Computed values

At the PBE level, Lu3Sc5S in P-62m shows a formation energy of -0.37 eV per atom.
At the PBE level, hexagonal Cu-Sn-Pd compound Cu₂SnPd in #187 shows a volume of 17.4 Å³ per atom.
At the PBEsol level, monoclinic Ga₅In₂As₂Sb₅ in #8 shows a lattice constant a of 18.73 Å, a lattice constant b of 4.317 Å, a lattice constant c of 10.57 Å, a density of 5.591 g/cm³, a mean distance to the nearest neighbour of 2.584 Å and a β of the conventional cell of 111.7 °.
At the optB86b-vdW level, Al4PN3 in P-43m shows a computed band gap of 0.00 eV.
At the PBE level, rhombohedral zirconium tin nitride (Zr₃Sn₃N₈) in #166 shows a computed band gap of 1.80 eV.
According to PET-MAD-S 1.6 (machine-learned potential), NiAl2 in Immm (+3.6% shear strain between [010] and [001]) (remark: doubtful: it relaxed to a cell whose proportions differ from the given one's by over 8%) has an energy relative to the unstrained cell of 4.509 meV/atom and a shear stress of 3.056 GPa.
According to EAM (force field), trigonal Al-Mo compound Al₂Mo in #164 (remark: doubtful) has a lowest optical phonon at the zone centre (negative if imaginary) of 106.5 cm⁻¹.
According to PBE, cubic europium titanium oxide (EuTiO₃) in #221 (remark: doubtful) has a density of states within about 0.2 eV of the Fermi level of 0.793 states/eV per atom and a spin polarisation near the Fermi level of 73.89 %.
At the PET-OMat-S (machine-learned potential) level, orthorhombic Mn-Ir-Cu compound Mn₂IrCu in #47 shows a volume of 12.8 Å³ per atom.
According to PBEsol, akimotoite (MgSiO₃) (ε_biax = -2% in the (0001) plane) has an electron effective mass of 0.39 electron masses.
At the LDA level, hexagonal Ti₃P₂Te₃ in #189 (constrained to the Ti₃P₂Se₃ lattice) shows a density of states within about 0.2 eV of the Fermi level of 0.578 states/eV per atom.
At the rev-vdW-DF2 level, rhombohedral graphite (C) in R-3m (started as R-3m (form 2)) shows a volume of 8.7 Å³ per atom. In experiments on it, the volume is 8.74 Å³/atom (diffraction).